Computed values

[HSE06] TaCo [Immm]: bulk elastic modulus = 254 GPa
[PET-OMat-S (machine-learned potential)] cubic GaNiIrAl [F-43m, no. 216]: C11 = 170.0 GPa, C12 = 187.7 GPa, C44 = 85.81 GPa
[SCAN+rVV10] InSnSb [I4mm]: E_form = 0.11 eV/atom
[GFN1-xTB (tight binding)] orthorhombic ordered Ga₀.₂Al₀.₈Sb₀.₂As₀.₈ [Imm2, no. 44]: volume = 22.9 Å³/atom
[r2SCAN] trigonal ZrLiCsF₆ [P312, no. 149], (0001)-plane biaxial strain: -3%: volume = 17.9 Å³/atom
[SevenNet-l3i5 (machine-learned potential)] monoclinic Cu₃YLa₂O₆ [C2/m, no. 12], (001)-plane biaxial strain: +3%: volume = 17.8 Å³/atom
[AM05] orthorhombic Mg₂Ge [Pnma, no. 62], (001)-plane biaxial strain: +1.6%: density of states within about 0.4 eV of the Fermi energy = 0.222 states/eV per atom
[HSE06] tetragonal Ba₂PH [P4/nmm, no. 129], at the lattice parameters of Ba₂AsH: calculated smallest direct gap = 1.415 eV, C11 = 21.48 GPa, C12 = 52.14 GPa, C13 = 12.25 GPa, C33 = 78.95 GPa, C44 = 9.60 GPa
[r2SCAN] Cr6Al2O [P-3m1]: density of states within about 0.2 eV of the Fermi energy = 0.772 states/eV per atom
[vdW-DF] monoclinic CuNa₂F₄ [P2₁/c, no. 14], (010)-plane biaxial strain: +1.2%: calculated electronic band gap = 0.72 eV
[HSE06] tetragonal CuKCsBrCl₆ [I-4m2, no. 119] (remark: doubtful: the cell may not be fully relaxed): a-axis lattice constant = 7.582 angstrom, cell parameter along the c axis = 10.79 angstrom, mass per unit volume = 2.828 g cm⁻³, mean NN distance = 2.555 angstrom
[HSE06] hexagonal KHF₂ [P6₃/mmc, no. 194], at the lattice parameters of TlHF₂: effective mass of electrons = 0.67 m0
[PBEsol] tetragonal Pt₈Ru [I4/mmm, no. 139]: density of states within about 0.2 eV of the Fermi energy = 1.796 states/eV per atom
[HSE06] rhombohedral CdS [R3m, no. 160], -3% [1-100] uniaxial strain: volume = 25.3 Å³/atom [measured: unstrained CdS (F-43m): volume = 24.81 Å³/atom (diffraction)]
[LDA] Cs4RbKSb2 [P-6m2] (remark: doubtful: the gap is so narrow that the bands may be inverted): effective mass of electrons = 0.16 m0
[rev-vdW-DF2] monoclinic MnAsS₄ [C2/m, no. 12], 120° spin-spiral state: mean NN distance = 2.328 angstrom